Calculated properties

1. orthorhombic InGaS3 (space group Cmc21): DD-RSH-CAM calculated electronic band gap 3.26 eV [experiment: InGaS3 (P61): band gap = 2.73 eV (imaging spectroscopic ellipsometry)]
2. cubic HgSnBi2 (space group Fm-3m): HSE06 volume 28.3 Å3/atom
3. monoclinic Pd3Cu7 (space group C2/m), [001] axis strained uniaxially by -1.2%: r²SCAN volume 12.5 Å3/atom
4. In2Al2SbAs3 (space group P3m1): PBEsol enthalpy of formation -0.21 eV atom⁻¹
5. tetragonal Ti2VSi2 (space group P4/mbm): revTPSS (remark: doubtful: it includes the strain energy of another functional's geometry) enthalpy of formation -0.81 eV atom⁻¹
6. triclinic ordered PdTe0.5Se0.5S (space group P1), P1 atomic arrangement with 67% mixed pairs: TM (remark: doubtful: it includes the strain energy of another functional's geometry) relative energy E_rel (reference: P21 ordering) -7.724 meV/atom
7. hexagonal NbW2AlC2 (space group P63/mmc): TM (remark: doubtful: the average over energy may be far from the value at the Fermi level itself, and can even change the other way) near-Fermi-level density of states (DOS, window half-width ≈ 0.4 eV) 0.516 states/eV per atom
8. rhombohedral LaYScAlO6 (space group R3), +1.6% isotropic strain within the (0001) plane: PBEsol strain component in the direction normal to (0001) -1.029 %